Crystal	Space group	Case	Theory	Remark	Result	measured
high-temperature V3O5	-	external pressure of 7.5 GPa	r2SCAN	-	volume 9.8 Å³ per atom	V3O5 (C2/c) at ambient pressure: volume 10.17 Å³/atom (diffraction)
rhombohedral TiO2	R3m	-	TASK	-	calculated band gap 1.22 eV	TiO2 (phase not stated): band gap 3.2 eV (bulk)
Y8C2BiPb3	Amm2	-	PBEsol	-	density of states within about 0.4 eV of the Fermi level 0.457 states/eV per atom; shear modulus (Hill average) 37.08 GPa; Young's modulus (Hill average) 94.30 GPa; Poisson's ratio (Hill average) 0.272; longitudinal speed of sound in a polycrystal 4.050 km/s; transverse speed of sound in a polycrystal 2.268 km/s	-
tetragonal ZrVCu2Si4	P4mm	-	WC	-	density of states within about 0.2 eV of the Fermi level 0.261 states/eV per atom	-
tetragonal NbTi3P2	I4mm	-	PBEsol	-	formation energy -1.08 eV per atom	-
Y4Sb3Se	Pmm2	-	r2SCAN+rVV10	-	density of states within about 0.2 eV of the Fermi level 0.337 states/eV per atom	-
SnVS4	R3m	-	rev-vdW-DF2	-	magnetic moment 0.12 μB per atom	-
trigonal Mg2Pb2SSe3	P3m1	-	MS1	-	calculated band gap 1.62 eV	-
orthorhombic LiGaSe2	Ibam	-	rev-vdW-DF2	-	electron effective mass 0.38 electron masses	-
MnGeO2	Cmc21	+2% biaxial strain in the (010) plane	r2SCAN+rVV10	-	magnetic moment 0.00 μB per atom	-
tetragonal SrCaHf2O6	P4/mmm	-	PBE0@PBE	-	calculated smallest direct gap 6.613 eV	-
BaAl2HfO6	R32	-	HSE06	-	electron effective mass 0.54 electron masses	-
Ti5Pb4	I4/mmm	-	PBEsol	-	magnetic moment 0.08 μB per atom	-
trigonal Ge5SnS5Te	P3m1	-	SevenNet-l3i5 (machine-learned potential)	-	formation energy -0.18 eV per atom	-
monoclinic HfZr2S3Se3	Cm	(001) biaxial strain, ε = +0.8%	HLE16	doubtful	electron effective mass 0.86 electron masses	-
monoclinic Ta2Se3	P21/m	(001) biaxial strain, ε = -3%	HSE06	-	calculated band gap 0.00 eV	-
rhombohedral ScSiO	R-3m	-	HSE06	-	elastic constant C13 73.74 GPa; elastic constant C33 195.5 GPa; elastic constant C44 86.30 GPa; Poisson's ratio (Hill average) 0.252; longitudinal speed of sound in a polycrystal 8.120 km/s; transverse speed of sound in a polycrystal 4.678 km/s	-
cubic Pb2FeH6	Fm-3m	-	optPBE-vdW	-	calculated smallest direct gap 0.943 eV	-
rhombohedral NiF3	R-3	-	r2SCAN	-	largest spin moment on one atom 1.560 μB	-
Nb5Ru	Cmmm	+3% shear strain between [001] and [100]	r2SCAN	-	mean distance to the nearest neighbour 2.768 Å; shortest distance from Nb to its first shell of neighbours 2.759 Å; longest distance from Nb to its first shell of neighbours 3.340 Å	-
tetragonal NdSF	P4/nmm	-	M08-HX	-	onset of strong absorption (10 per μm) 4.010 eV; reflectance at 589 nm 16.97 %; refractive index at 589 nm 2.401; extinction coefficient at 589 nm 0.000; refractive index at 193 nm 2.225; extinction coefficient at 193 nm 0.721	refractive index 2.04 (tetragonal, PbFCl type, least principal value, immersion)
orthorhombic MgNiGaO4	Imma	-	r2SCAN	doubtful: two programs disagree under PBEsol	largest spin moment on one atom 0.907 μB	-
rhombohedral Cd4Hg3Se3Te4	R3m	-	Stillinger-Weber (force field)	-	shear modulus (Hill average) 20.31 GPa; Young's modulus (Hill average) 53.20 GPa; elastic constant C11 75.49 GPa; elastic constant C12 32.46 GPa; elastic constant C13 30.76 GPa; elastic constant C33 80.05 GPa	-
rhombohedral Zr5Si2C3	R-3m	constrained to the Zr5Ga2C3 lattice	r2SCAN	-	calculated band gap 0.00 eV	-